{"compound": "LaHgTe", "space_group": "P4/nmm", "method": "r²SCAN", "volume [Å3/atom]": 30.8}
{"compound": "Hg2AuTaF6", "space_group": "P-31m", "method": "r²SCAN+rVV10", "volume [Å3/atom]": 15.4}
{"compound": "LiTi₃In₂", "space_group": "P4/mmm", "method": "r²SCAN", "volume [Å3/atom]": 18.7}
{"compound": "B19 Mg₀.₅Cd₀.₅", "lab value": "volume 21.31 Å³/atom (diffraction)", "method": "r²SCAN", "volume [Å3/atom]": 20.9}
{"compound": "TlH₃S₂", "space_group": "Pmc2₁", "method": "r²SCAN+rVV10", "volume [Å3/atom]": 19.5}
{"compound": "KOsAs", "space_group": "P4/nmm", "method": "r²SCAN+rVV10", "volume [Å3/atom]": 28.8}
{"compound": "Li2SiN2", "space_group": "I-42d", "method": "r²SCAN", "volume [Å3/atom]": 9.0}
{"compound": "Zr3V2Sn3B", "space_group": "P63/mcm", "method": "r²SCAN", "volume [Å3/atom]": 18.5}
{"compound": "MgCd2MnTe4", "space_group": "I-42m", "method": "r²SCAN+rVV10", "volume [Å3/atom]": 33.4}
{"compound": "MoTeSe", "space_group": "P-6m2", "method": "vdW-DF-cx", "volume [Å3/atom]": 22.2}
{"compound": "Ba₃Ho₄O₉", "space_group": "R-3c", "lab value": "Ba3Ho4O9 (R3): volume 16.86 Å³/atom (diffraction)", "method": "r²SCAN", "volume [Å3/atom]": 16.7}
{"compound": "LaPdBi", "space_group": "P63mc", "method": "r²SCAN", "volume [Å3/atom]": 26.4}
{"compound": "TlGaS₂", "space_group": "C2/c", "method": "HSE06", "volume [Å3/atom]": 27.4}
{"compound": "ZnIr2S4", "space_group": "Fd-3m", "method": "r²SCAN+rVV10", "volume [Å3/atom]": 17.6}
{"compound": "InBr", "space_group": "Cmcm", "lab value": "volume 32.67 Å³/atom (diffraction)", "method": "optB86b-vdW", "volume [Å3/atom]": 31.7}
{"compound": "Ba₂LuTaO₆", "space_group": "Fm-3m", "method": "HSE06", "volume [Å3/atom]": 14.7}